Formula	Symmetry	Case	Theory	Result	expt.
Cs2PtF4Cl2	I4/mmm	+2% [001] uniaxial strain, lateral dimensions fixed	MN12-SX	theoretical minimum vertical band gap 3.881 eV	-
Ag2CdGeS2Se2	Fmm2	-	MVS	theoretical minimum vertical band gap 1.177 eV	-
SrCa2As2	P-3m1	+2.4% (0001) biaxial strain	r2SCANh	theoretical minimum vertical band gap 2.419 eV	-
LaTiTaO6	P-31c	+1% (0001) biaxial strain	DD-PBE0	theoretical minimum vertical band gap 5.685 eV	-
barium carbide	C2/m	-	DD-r2SCANH	theoretical minimum vertical band gap 4.755 eV	-
MgZnSe2	P-4m2	+0.75% [100]/[001] shear strain	r2SCAN+D4	theoretical minimum vertical band gap 2.422 eV	-
InGa2AlP4	P-42m	-0.5% biaxial strain in the (001) plane	HSE	theoretical minimum vertical band gap 2.318 eV	-
aluminum monoselenide	C2/m	-	HSE06+D3(BJ)	theoretical minimum vertical band gap 2.858 eV	-
CaAl2Si2-type BaCd2As2	P-3m1	at 1 GPa	GGA-PBEsol	theoretical minimum vertical band gap 0.350 eV	BaCd2As2 (P-3m1) at ambient pressure: band gap 0.73 eV (powder, photoluminescence)
Cd5S3Te2	I-4m2	-2.25% [001] uniaxial strain, lateral dimensions fixed	LAK	theoretical minimum vertical band gap 1.241 eV	-
ScVO4	P2/c	-	MN15-L	theoretical minimum vertical band gap 2.862 eV	ScVO4 (I41/amd): optical gap 3.49 eV (77 K, lowest band of the luminescence excitation spectrum)
AuPS2	Cm	+0.8% [001] uniaxial strain	DD-RSH-CAM+SOC	theoretical minimum vertical band gap 1.135 eV	-
strontium orthogermanate	Ama2	-3% (010) biaxial strain	r2SCAN0	theoretical minimum vertical band gap 5.980 eV	-
Pb2TiF8	C2/m	constrained to the Sn2TiF8 lattice	HSE	theoretical minimum vertical band gap 4.300 eV	-
CdHg2Zn2S5	R3m	-	DSH	theoretical minimum vertical band gap 1.818 eV	-
Cu2GaBS4	I-4	-	DD-r2SCANH	theoretical minimum vertical band gap 3.145 eV	-
NaLiAu2Pb2Te4	P2	-2% uniaxial strain along [100]	TASK	theoretical minimum vertical band gap 2.337 eV	-
CdZn3Se2Te2	Cm	+1.2% (001) biaxial strain	GLLB-SC	theoretical minimum vertical band gap 1.119 eV	-
LiSr4B3N6	Im-3m	constrained to the LiCa4B3N6 lattice	optB88-vdW	theoretical minimum vertical band gap 3.203 eV	-
MgHg2ZnSe4	R3m	-	HSE	theoretical minimum vertical band gap 0.910 eV	-
ZnTe	F-43m	-	r2SCAN+D3(BJ)+SOC	theoretical minimum vertical band gap 1.610 eV	band gap 2.25 eV (sphalerite, at Γ)
CeSnO4	P4/mmm	-3% (001) biaxial strain	HISS	theoretical minimum vertical band gap 3.299 eV; strain-induced change in total energy 37.25 meV per atom; avg. in-plane stress (+ = tension) -17.72 GPa	-
BaCu2TiS3Se	P1	-	HSE	theoretical minimum vertical band gap 1.925 eV	-
MgHgZn2S4	R3m	+1.2% (0001) biaxial strain	HSE	theoretical minimum vertical band gap 1.938 eV; strain-induced change in total energy 2.329 meV per atom; avg. in-plane stress (+ = tension) 1.391 GPa	-
Li2CdSnBr6	R3	-	HSE	theoretical minimum vertical band gap 3.472 eV	-
Mg3ZnO4	P-6m2	-	HSE	theoretical minimum vertical band gap 4.492 eV	-
Li2SrSiS4	I-42m	-	TASK	theoretical minimum vertical band gap 4.209 eV	band gap 3.94 eV (powder, 295 K, diffuse reflectance)
SiCl3	R-3	at p = 2 GPa	RS-DDH	theoretical minimum vertical band gap 7.974 eV	-
K2AcLaO4	P2/m	-	AM05	theoretical minimum vertical band gap 3.593 eV	-
monoclinic indium germanate	-	+3.6% [100]/[010] shear strain	HSE	theoretical minimum vertical band gap 3.878 eV; strain-induced change in total energy 2.688 meV per atom; τ 1.844 GPa	unstrained In2Ge2O7 (C2/m): band gap 4.43 eV
Ga2Al2N3P	Cmm2	+1% (001) biaxial strain	MS0	theoretical minimum vertical band gap 0.411 eV	-
CaLaS2F	P4/nmm	-	HSE	theoretical minimum vertical band gap 1.003 eV	-